PBE run on columbite-type SnO2 (100), thickness t = 7.2 Å finished: E_surf = 1.45 J m⁻²
PBEsol run on ZnHgSSe (11-20) (space group No. 160), thickness t = 6.1 Å finished: conduction band minimum below the vacuum level = 4.37 eV
r2SCAN run on chalcopyrite AgGaS2 (space group I-42d), (110) surface, 6.1 Å film finished: mean distance to the closest neighbouring atom = 2.283 angstrom, vertical distance between the film's topmost and bottommost nuclei = 4.862 angstrom, shortest interatomic distance d_min = 2.160 angstrom
vdW-DF-C09 run on TaMoS4 (space group P-6m2), neutral Mo-on-Ta antisite, 24-atom cell finished: DOS within ~0.4 eV of E_F = 0.284 states/eV per atom
r2SCAN run on Al4PAs3 (space group No. 25), tellurium atom occupying an arsenic lattice site (site 2 of 2), 1 out of 12 finished: cell length a = 3.998 angstrom, b = 8.003 angstrom, c-axis length = 5.628 angstrom, mean dopant-site bond length (CN = 4) = 2.708 angstrom, relative change in mean atomic volume = 1.216 %
r2SCAN run on NiCuZn2 (space group Pmmm), under -2.4% of biaxial strain in the (010) plane ({001} on the underlying tetragonal axes) finished: DOS within ~0.4 eV of E_F = 0.365 states/eV per atom
PBEsol run on NbZrCN (space group No. 123), neutral carbon self-interstitial, 32-atom cell, chemical potentials of the pure elements finished: defect formation energy = 3.91 eV
r2SCAN run on tetragonal TlS (space group No. 140) finished: cell length a = 7.877 angstrom, c-axis length = 6.900 angstrom; vs experiment: a = 7.79, c = 6.8 Å (TlSe type (B37), tetragonal, X-ray diffraction)
PET-OMAD-S (machine-learned potential) run on Ga4SeS3 (space group No. 156), neutral antisite sulfur on the selenium sublattice, 32-atom cell, chemical potentials of the pure elements (remark: doubtful: it includes the strain energy of another functional's geometry) finished: defect formation energy = -0.27 eV
PBE+D3(BJ) run on Hf4TiS10 (space group No. 12), atomically thin sheet, 2 ML finished: mean distance to the closest neighbouring atom = 2.498 angstrom, height difference Δz between the highest and lowest atoms = 8.713 angstrom, average spacing between adjacent layers = 5.742 angstrom
SevenNet-l3i5 (machine-learned potential) run on SnHf2SiO8 (space group No. 2) finished: arithmetic mean of the Voigt and Reuss shear moduli = 103.2 GPa, E_VRH = 265.5 GPa, highest Gamma-point phonon wavenumber of the calculated cell = 787.1 cm-1, alloy formation enthalpy from the C2/m parent compounds SnSi3O8 and SnHf3O8 = 57.76 meV/atom, VRH Poisson's ratio = 0.286, longitudinal wave velocity of the polycrystalline aggregate = 6.697 km/s
rSCAN run on TaV2C3 (space group No. 71) (remark: doubtful: it includes the strain energy of another functional's geometry) finished: alloy formation enthalpy from the Fm-3m parent compounds TaC and VC = 39.77 meV/atom
r2SCAN run on RbLuOS (11-20) (space group No. 160), thickness t = 5.5 Å (remark: doubtful: it includes the strain energy of another functional's geometry) finished: E_surf = 0.58 J m⁻²
HSE06+D3(BJ)-ATM run on K5Ba2Sb3, (100) film, about 9 Å thick (on the ordered crystal's own axes), with Rb for the outermost K finished: calculated E_g = 0.00 eV
PBE run on CaHfCu7Hg3 (space group No. 6) finished: DOS within ~0.4 eV of E_F = 0.474 states/eV per atom
PBEsol run on PdPtS2 (space group No. 25) finished: lowest optical-branch frequency at the BZ center (negative for an imaginary mode) = 38.31 cm-1
PBEsol run on InSbTe3, atomically thin sheet finished: cell length a = 4.228 angstrom, mean distance to the closest neighbouring atom = 2.952 angstrom, height difference Δz between the highest and lowest atoms = 7.060 angstrom, mean interatomic distance between indium and its 6 nearest neighbouring atoms = 2.986 angstrom
PBE run on GdInN2 (11-20) (space group No. 166), thickness t = 3.5 Å finished: E_surf = 1.23 J m⁻²
PBEsol run on Bi2O2Te, (101) film, about 8 Å thick (on the ordered crystal's own axes), with La for the outermost Bi finished: conduction band minimum below the vacuum level = 1.20 eV
HSE03 run on γ-TeO2 finished: calculated smallest valence-to-conduction band gap at the same k-point = 4.069 eV; vs experiment: TeO2 (alpha-TeO2 (paratellurite), P41212): smallest direct gap = 3.79 eV (powder, diffuse reflectance spectroscopy)
HSEsol run on CdZnTe2 (11-20) (space group No. 156), thickness t = 9.0 Å finished: conduction band minimum below the vacuum level = 3.54 eV
WC run on HfSnSi2O8 (space group No. 119), boron atom occupying a silicon lattice site (site 1 of 2), 12.5% B-doped finished: total spin magnetic moment of the cell = 1 Bohr magnetons, largest local magnetic moment (spin contribution) = 0.134 Bohr magnetons
PBE run on ScAlO3 perovskite (001) (space group No. 62), thickness t = 9.9 Å finished: E_surf = 1.60 J m⁻²
PBE run on CoGe, thin (100)-oriented layer, thickness: approx. 11 Å finished: workfunction = 4.48 eV
PBEsol run on ZrTiO4 (space group No. 31) finished: ΔE_f = -3.20 eV/atom; vs experiment: ZrTiO4 (orthorhombic alpha-PbO2 type, disordered, Pbcn): formation enthalpy = -2015 kJ/mol (powder, 298 K, oxide-melt solution calorimetry with tabulated oxide enthalpies)
r2SCAN run on TaW6 (001) (space group No. 12), thickness t = 14.0 Å (remark: doubtful: it includes the strain energy of another functional's geometry) finished: E_surf = 4.06 J m⁻²
PBEsol run on GaAl4P5 (space group No. 8), neutral antisite gallium on the phosphorus sublattice (site 4 of 5), calculated in a cell of 30 atoms finished: average displacement of first-nearest-neighbor atoms away from the defect site = 0.092 angstrom, largest atomic shift in the host crystal = 0.173 angstrom
LDA run on TiSnS3Se (space group No. 156), neutral antisite tin on the titanium sublattice, 24-atom cell, chemical potentials of the pure elements (remark: doubtful: it includes the strain energy of another functional's geometry) finished: defect formation energy = 2.96 eV
PBE+D3(BJ) run on CdZn5S4TeSe (space group No. 8) finished: m_e* = 0.14 m_e
rigid-ion Morse (force field) run on Sr2TiSnO6 (space group I4/m), (100) surface, 5.7 Å film (remark: doubtful) finished: E_surf = 1.43 J m⁻²
PBEsol run on HfZrO4 (space group No. 4), neutral vacant oxygen site (site 3 of 4), calculated in a cell of 24 atoms finished: average displacement of first-nearest-neighbor atoms away from the defect site = 0.000 angstrom, largest atomic shift in the host crystal = 0.068 angstrom
PBE run on hcp Y (11-20), thickness t = 9.0 Å finished: workfunction = 3.00 eV; vs experiment: Y (hcp, P63/mmc): work function = 3.1 eV (polycrystal)